Simulation summary

| Compound | Symmetry | System | Method | Remark | Result | measured |
|---|---|---|---|---|---|---|
| Be2BO3H | R-3c, no. 167 | - | HSEsol | - | computed min. direct gap 7.573 eV | - |
| Pb2Cd2SnSe5 | R3m, no. 160 | - | vdW-DF2 | - | computed min. direct gap 0.482 eV | - |
| ordered Mg0.25Hg0.75S | R3m, no. 160 | (11-20) plane strained biaxially by +4.5%, remaining dimensions unchanged | DFT-HSE06 | - | computed min. direct gap 0.690 eV | - |
| CuCN | P6mm | +2.4% biaxial strain in the (11-20) plane, other dimensions held | DFT-HSE06 | - | computed min. direct gap 3.671 eV; reciprocal of the direction-averaged inverse hole effective mass 2.216 m_0 | - |
| CaSiN2 | I-42d, no. 122 | - | HSE12 | - | computed min. direct gap 6.011 eV; reciprocal of the direction-averaged inverse hole effective mass 1.192 m_0 | CaSiN2 (Pbca): optical gap 4.5 eV (at an unstated temperature, by diffuse reflectance) |
| HgBe4SSe4 | R3m, no. 160 | - | DFT-HSE06 | - | computed min. direct gap 1.584 eV | - |
| RbKH2S2O6 | P1, no. 1 | uniaxial strain ε = -1.5% along [001] | PBEsol+D3 | - | computed min. direct gap 4.909 eV | - |
| CS2 | P4_2/mnm, no. 136 | at 3 gigapascals | mBJ | - | computed min. direct gap 3.075 eV | - |
| PbSn2Te3 | P-3m1, no. 164 | - | HSEsol | - | computed min. direct gap 0.364 eV | - |
| Ba2TlPCl2 | P-6m2, no. 187 | biaxial ε∥ = +3%, (0001) plane | DFT-PBEsol | - | computed min. direct gap 0.504 eV | - |
| Ga4P3Bi | I-42m, no. 121 | - | DFT-PBEsol | - | computed min. direct gap 0.463 eV | - |
| CdCN2 | R-3m, no. 166 | - | DFT-HSE06 | - | computed min. direct gap 3.695 eV | - |
| CsRbNa2Cd2O4 | C2, no. 5 | - | DFT-HSE06 | - | computed min. direct gap 2.662 eV | - |
| SrLaAgSTe2 | Cmcm, no. 63 | - | DFT-PBEsol | - | computed min. direct gap 1.201 eV | - |
| SiSe2 | Ibam | +0.75% uniaxial strain along [100] | SCAN0 | - | computed min. direct gap 4.010 eV | - |
| Mg3Hg4Se2Te5 | R3m, no. 160 | lattice parameters set to Cd3Hg4Se2Te5 values | DFT-HSE06 | - | computed min. direct gap 0.482 eV | - |
| Al3GaP4S12Se4 | P1, no. 1 | biaxial ε∥ = +0.5%, (001) plane | DFT-r2SCAN | - | computed min. direct gap 2.551 eV | - |
| Al7NP3As3 | R3m, no. 160 | lattice parameters set to Ga7NP3As3 values | DFT-r2SCAN | - | computed min. direct gap 0.584 eV | - |
| CdSbP | C2 | - | DFT (LDA) | doubtful: the gap is so narrow that the bands may be crossed or inverted | computed min. direct gap 0.669 eV | - |
| C10H12O8 | P-1, no. 2 | at 4 gigapascals | DFT (LDA) | - | computed min. direct gap 2.871 eV | - |
| TiSe2 | P6_3mc, no. 186 | (0001) plane strained biaxially by +1.6%, remaining dimensions unchanged | HSE06+D3(BJ) | doubtful | computed min. direct gap 0.673 eV | TiSe2 (P-3c1): band gap 0.11 eV (film, 2 layers, 10 K, ARPES) |
| CdZnSnO4 | Pmma, no. 51 | uniaxial strain ε = -2% along [001] | HSE06@PBE | - | computed min. direct gap 2.145 eV | - |
| CsKLaBiSe4 | P2/m, no. 10 | - | DFT-HSE06 | - | computed min. direct gap 2.525 eV; reciprocal of the direction-averaged inverse hole effective mass 0.714 m_0 | - |
| Ag2ZnSnSTe3 | Cm, no. 8 | biaxial ε∥ = +1%, (001) plane | PBE0 | - | computed min. direct gap 1.050 eV | - |